Computed values

[PBEsol] Tb2Ni6GaAl9 (space group P6/mmm): shear modulus μ = 81 GPa, E = 200 GPa
[r2SCAN] V2Ru4ZnSn (space group P4/mmm), (103) slab: vacuum work function = 4.28 eV
[evGW0] InGaSe3 (space group R3m): calculated energy gap = 1.54 eV
[r2SCAN with the coupling to phonons] Ti2Pt9Sn (space group P4/mmm): linear specific heat coefficient at the r2SCAN level = 9.11 mJ/(mol K²)
[G₀W₀@r2SCAN] AgAuZn2 (space group I-4m2): G0W0 electron lifetime at 2 eV = 22.0 fs, electron λ_inel (2 eV, G₀W₀) = 26.6 nm, electron λ_inel (5 eV, G₀W₀) = 5.8 nm, hot-hole lifetime at 2 eV (G0W0) = 14.5 fs, inelastic scattering length of holes at 2 eV in the G0W0 approximation = 16.5 nm
[r2SCAN] MnFeIrSi (space group P4/nmm): compression modulus = 232 GPa
[HSE06+D3] ScP (space group F-43m): mean atomic volume = 24.9 A^3/atom [lab value: ScP (Fm-3m): volume 18.74 Å³/atom (diffraction)]
[HSE06] Al2Si2O7 (space group P2_1/c): calculated energy gap = 7.08 eV